First-principles data

monoclinic MnBa15O4F24 (Cm) by PBE0 => enthalpy of formation -3.71 eV per atom
triclinic Ca3GeSi2O9 (P-1) by HSE06 => enthalpy of formation -2.88 eV per atom
cubic Hf8N7H (Fm-3m) by r2SCAN => enthalpy of formation -1.68 eV per atom
LiV4O10 (P-1) by r²SCAN+U => enthalpy of formation -2.36 eV per atom
monoclinic CdCu2SiTe3Se (Cm) by r²SCAN+rVV10 => enthalpy of formation -0.26 eV per atom
D024 HfPd3 (P63/mmc) by r2SCAN => enthalpy of formation -0.88 eV per atom; vs experimental value: formation enthalpy -354 kJ/mol, or -0.9172 eV/atom (powder, direct synthesis calorimetry)
TbPdAs (Pnma) by r²SCANh => enthalpy of formation -1.40 eV per atom
hexagonal In2BaO4 (P6322) by r2SCAN => enthalpy of formation -1.95 eV per atom